DFT results

Ga2Al2N3Sb in Pm
functional: PET-MAD-S 1.6 (machine-learned potential)
ΔHf: -0.54 eV per atom

Lu2ScAl9 in P-3m1
functional: PET-MAD-S 1.6 (machine-learned potential)
ΔHf: -0.45 eV per atom

Pt3IrGe2Si2 in Pm
functional: DFT-LDA
average DOS within approximately ±0.2 eV of the Fermi level: 0.251 states/eV per atom

HfSSe in P3m1, ε_[11-20] = -1%, uniaxial
functional: PBE+D3(BJ)
strain-induced change in total energy: 1.086 meV/atom
axial stress under uniaxial loading (tensile positive): -1.285 GPa

HfTi2V2N5 in R3m
functional: MACE-MPA-0 (machine-learned potential)
single-crystal elastic constant C44: 143.2 GPa
νH: 0.288
longitudinal sound velocity vl (polycrystalline): 7.210 km s⁻¹
transverse acoustic velocity vT in polycrystalline form: 3.930 km s⁻¹
θD^el: 611.5 K

Pb2HfTiO6 in R3m
functional: MACE-MPA-0 (machine-learned potential)
total-energy difference E − E_Amm2: -1.76 meV/atom

Fe2Ge3 in P-4c2, constrained to the Ru2Ge3 lattice
functional: DFT-LDA
largest on-site spin moment: 0.174 μB

wurtzite GaP
functional: DFT (PBEsol)
remark: without LO-TO splitting
highest-frequency Γ mode without LO–TO splitting: 366 1/cm
lab value: GaP (F-43m): highest zone-centre phonon = 366 cm⁻¹ (300 K, infrared reflectivity)

B20 CoSi in P213, +2.4% biaxial strain in the (111) plane
functional: r2SCAN meta-GGA
wavenumber of the lowest-lying optical phonon at the Brillouin zone centre (negative if imaginary): 184.7 1/cm

CoAu3 in Pm-3m
functional: DFT (PBE)
remark: not the ground state
average DOS within approximately ±0.2 eV of the Fermi level: 1.084 states/eV per atom
Fermi-surface average of vF: 2.685 10⁵ m/s
DOS spin polarization near EF: -70.99 %
largest on-site spin moment: 1.783 μB

rock-salt HfC in Fm-3m, -1% biaxial strain in the (001) plane
functional: DFT (PBE)
wavenumber of the lowest-lying optical phonon at the Brillouin zone centre (negative if imaginary): 412.0 1/cm

Ta3VS10 in P4mm, 2 GPa
functional: DFT (PBE)
volumetric change: -3.991 %